Formula & Symmetry & System & Theory & Computed band gap [eV] & observed \\
\hline
Ba3SrS4 & Pm-3m & - & HSE06 hybrid DFT & 3.13 & - \\
rhombohedral Bi2Se3 & R-3m & sheet, 2 layers & PBEsol+D3(BJ) & 0.52 & Bi2Se3 (tetradymite-type layered, R-3m): optical gap = 0.63 eV (few layers, film, 3 layers, optical absorption) \\
TiMoC(11-20) surface & P3m1 & film thickness 7.5 Å & DFT-LDA & 0.00 & - \\
RuNi3N(010) surface & C2/m & film thickness 5.9 Å & r2SCAN+rVV10 & 0.00 & - \\
galena (PbS) & Fm-3m & - & DFT (PBE) & 0.49 & band gap = 0.41 eV (cubic, 298 K) \\
orthorhombic NiGe & Pnma & (010) surface, 8.6 Å film & DFT-LDA & 0.00 & - \\
CdSnPSb & R3m & - & DFT (PBE) & 0.00 & - \\
cesium hexachlorotungstate(IV) (Cs2WCl6) & - & film, in (110) orientation,, roughly 7 Å in thickness, outermost Cl sites occupied by Br & HSE06 hybrid DFT & 0.47 & - \\